Calculated properties

## Fe-Co-Ni compound Fe5Co4Ni [P4/mmm]
PET-OMat-S (machine-learned potential) results
shear modulus (VRH average): 54.18 GPa
aggregate Young's modulus Y (VRH): 146.8 GPa
elastic constant C11: 191.3 GPa
elastic constant C12: 161.2 GPa
elastic constant C13: 156.0 GPa
elastic constant C33: 185.7 GPa

## Ag-Li-Zn compound Ag4LiZn3 [Im-3m]
PET-OMat-S (machine-learned potential) results
shear modulus (VRH average): 21.25 GPa
aggregate Young's modulus Y (VRH): 58.38 GPa
max. Γ phonon freq. (computed cell): 324.5 cm^-1
ΔE_mix vs. Pm-3m AgZn and Pm-3m AgLi: -36.46 meV/atom
Poisson's ratio (Voigt–Reuss–Hill average): 0.373

## scandium indium gallium nitride (ScInGaN3) [Cm]
MACE-MPA-0 (machine-learned potential) results
shear modulus (VRH average): 50.32 GPa
aggregate Young's modulus Y (VRH): 132.9 GPa
max. Γ phonon freq. (computed cell): 617.9 cm^-1

## ilmenite-type sodium metaniobate
r2SCAN results
shear modulus (VRH average): 43.51 GPa
aggregate Young's modulus Y (VRH): 111.9 GPa
elastic constant C11: 214.2 GPa
elastic constant C12: 104.3 GPa
elastic constant C13: 32.58 GPa
elastic constant C33: 102.4 GPa

## yttrium scandium indium nitride (Y2Sc2InN5) [R3m]
PET-MAD-S 1.6 (machine-learned potential) results
shear modulus (VRH average): 115.5 GPa
aggregate Young's modulus Y (VRH): 282.0 GPa
elastic constant C11: 335.1 GPa
elastic constant C12: 90.42 GPa
elastic constant C13: 78.25 GPa
elastic constant C33: 354.6 GPa

## titanium nickel germanide (TiNiGe2) [Pmn21]
PET-OMat-S (machine-learned potential) results
shear modulus (VRH average): 32.70 GPa
aggregate Young's modulus Y (VRH): 89.39 GPa
Poisson's ratio (Voigt–Reuss–Hill average): 0.367
longitudinal sound velocity vl (polycrystalline): 4.714 km/s
transverse wave speed cT in a polycrystalline solid: 2.163 km/s
θD from elastic constants: 294.5 K

## Co-Pt-Cu compound Co3Pt2Cu3 [P-4m2]
EAM (force field) results
shear modulus (VRH average): 52.65 GPa
aggregate Young's modulus Y (VRH): 143.7 GPa
elastic constant C11: 211.7 GPa
elastic constant C12: 159.7 GPa
elastic constant C13: 160.7 GPa
elastic constant C33: 210.2 GPa

## WGeSi [Cmcm]
PET-MAD-S 1.6 (machine-learned potential) results
shear modulus (VRH average): 152.9 GPa
aggregate Young's modulus Y (VRH): 361.6 GPa
Poisson's ratio (Voigt–Reuss–Hill average): 0.183
longitudinal sound velocity vl (polycrystalline): 5.959 km/s
transverse wave speed cT in a polycrystalline solid: 3.712 km/s
θD from elastic constants: 503.0 K

## B2 ruthenium monoaluminide
PET-OMAD-S (machine-learned potential) results
shear modulus (VRH average): 98.63 GPa
aggregate Young's modulus Y (VRH): 254.9 GPa
elastic constant C11: 298.8 GPa
elastic constant C12: 157.4 GPa
elastic constant C44: 123.3 GPa
Poisson's ratio (Voigt–Reuss–Hill average): 0.292
measured: shear modulus 106 GPa (polycrystal, experimental column of Table 8), Young's modulus 267 GPa (B2), Poisson's ratio 0.28 (polycrystal, experimental column of Table 8)

## Ta2VC3 [Immm]
MACE-MPA-0 (machine-learned potential) results
shear modulus (VRH average): 187.7 GPa
aggregate Young's modulus Y (VRH): 473.4 GPa

## CrGeTe2 [P-3m1]
PET-OMat-S (machine-learned potential) results
shear modulus (VRH average): 23.88 GPa
aggregate Young's modulus Y (VRH): 62.23 GPa
Poisson's ratio (Voigt–Reuss–Hill average): 0.303
longitudinal sound velocity vl (polycrystalline): 3.722 km/s
transverse wave speed cT in a polycrystalline solid: 1.978 km/s
θD from elastic constants: 222.6 K

## nickel bismuth phosphide (NiBiP) [Pca21]
PET-OMat-S (machine-learned potential) results
shear modulus (VRH average): 27.80 GPa
aggregate Young's modulus Y (VRH): 75.43 GPa
max. Γ phonon freq. (computed cell): 316.0 cm^-1

## Te3MoO12 [P4/mmm]
MACE-MPA-0 (machine-learned potential) results
shear modulus (VRH average): 98.23 GPa
aggregate Young's modulus Y (VRH): 242.5 GPa
elastic constant C11: 433.0 GPa
elastic constant C12: 17.46 GPa
elastic constant C13: 10.27 GPa
elastic constant C33: 428.7 GPa

## L12 lanthanum tristannide
PET-OMat-S (machine-learned potential) results
shear modulus (VRH average): 30.39 GPa
aggregate Young's modulus Y (VRH): 76.54 GPa
elastic constant C11: 87.62 GPa
elastic constant C12: 35.75 GPa
elastic constant C44: 33.77 GPa
Poisson's ratio (Voigt–Reuss–Hill average): 0.260
measured: Young's modulus 64 GPa (nanoindentation), C11 70.5 GPa (295 K, inelastic neutron scattering), C12 42 GPa (295 K, inelastic neutron scattering), C44 33.5 GPa (295 K, inelastic neutron scattering)

## B4PN3 [Cm]
MACE-MPA-0 (machine-learned potential) results
shear modulus (VRH average): 134.6 GPa
aggregate Young's modulus Y (VRH): 340.7 GPa
max. Γ phonon freq. (computed cell): 847.2 cm^-1
ΔE_mix vs. P63mc BN and P63mc BP: 509.2 meV/atom
Poisson's ratio (Voigt–Reuss–Hill average): 0.265
empirically predicted hardness HV: 20.33 GPa

## Zn3CdSe2Te2 [Cmm2]
PET-OMAD-S+D3(BJ) (machine-learned potential) results
shear modulus (VRH average): 21.18 GPa
aggregate Young's modulus Y (VRH): 56.57 GPa
Poisson's ratio (Voigt–Reuss–Hill average): 0.335
longitudinal sound velocity vl (polycrystalline): 3.825 km/s
transverse wave speed cT in a polycrystalline solid: 1.904 km/s
θD from elastic constants: 215.7 K